| compound | space group | case | theory | energy at which optical absorption first reaches 10 per micrometre [eV] | spectral reflectance at 589 nm [%] | RI at 589 nm | 589 nm extinction coefficient | RI at 193 nm | 193 nm extinction coefficient | lab value |
|---|---|---|---|---|---|---|---|---|---|---|
| epsilon-FeSi | P213 | -4.5% biaxial strain in the (110) plane, other dimensions held | HSE06 hybrid DFT | 2.308 | 38.58 | 4.248 | 0.352 | 2.877 | 1.846 | - |
| CaAgSb | Pnma, no. 62 | ε_biax = +1.5% in the (001) plane | HSE06 hybrid DFT | 1.819 | 40.27 | 4.310 | 0.814 | 1.144 | 1.752 | - |
| MgPb5Se6 | R32, no. 155 | - | MGGAC | 2.460 | 30.37 | 3.438 | 0.235 | 1.058 | 1.687 | - |
| ordered In0.5Al0.5Cl3 | C2, no. 5 | uniaxial [100] strain of +1% | rev-vdW-DF2 | 3.917 | 11.32 | 2.014 | 0.000 | 2.237 | 0.404 | - |
| α-carbon monoxide | P213, no. 198 | - | rev-vdW-DF2 | 5.794 | 3.337 | 1.447 | 0.000 | 1.593 | 0.325 | CO (P213): refractive index 1.3 (film, at 632.8 nm, 20 K, laser interferometry) |
| Mg4SSe2Te | Ama2 | - | BLYP | 3.747 | 17.72 | 2.453 | 0.031 | 1.986 | 1.736 | - |
| Sc4In3N7 | I4/mmm, no. 139 | at 3 gigapascals | r2SCAN meta-GGA | 3.016 | 27.57 | 3.192 | 0.238 | 2.297 | 1.618 | - |
| YLuTa2N4O2 | Fmm2 | - | r2SCAN meta-GGA | 2.014 | 31.77 | 3.489 | 0.550 | 2.116 | 1.483 | - |